First-principles data

Measurements on SnTe (Fm-3m) find a volume of 31.11 Å³/atom (diffraction).
Q: What does PBEsol give for SnTe (R3m)?
A: The atomic volume is 31.1 Å³ per atom.

Experimentally, ZrO2 (P42/nmc) has a volume of 11.13 Å³/atom (diffraction).
Task: estimate the r²SCAN result for tetragonal ZrO₂.
Answer: atomic volume 11.3 Å³ per atom

Task: estimate the LDA result for the (11-20) surface of PdNiSeTe (P3m1) (5.9 Å film).
Answer: average DOS within approximately ±0.2 eV of the Fermi level 0.595 states/eV per atom

Task: estimate the PBEsol result for a neutral Ta vacancy (V_Ta) in Ta₆CN₂ (P312) (27-atom simulation cell).
Answer: average nearest-neighbor outward relaxation at the defect site 0.013 Å and maximum atomic displacement in the host lattice 0.155 Å

Task: estimate the PBE result for Cu substituting for Ni (next to 4 Co, 4 Mn and 4 Ni) in Mn2Co3Ni3 (P-4m2) (16.7% Cu).
Answer: average DOS within approximately ±0.4 eV of the Fermi level 1.289 states/eV per atom, spin polarization P close to the Fermi level -1.02 %, M_tot per cell 21.37 Bohr magnetons and max. atomic spin moment m_s 3.074 Bohr magnetons

Q: What does PBEsol+D3(BJ) give for an I-on-Cl substitution (I_Cl) in LiInAsCl (R3m) (1-in-7 replacement) (remark: doubtful: it includes the strain energy of another functional's geometry)?
A: The energy of substitution is 0.54 eV.

Q: What does LDA give for the (010) surface of Nb2VSn (Ama2) (11.0 Å film)?
A: The work function φ is 4.45 eV.

Q: What does LDA give for CuSn3O4 (P4mm) (remark: doubtful)?
A: The average DOS within approximately ±0.4 eV of the Fermi level is 0.191 states/eV per atom.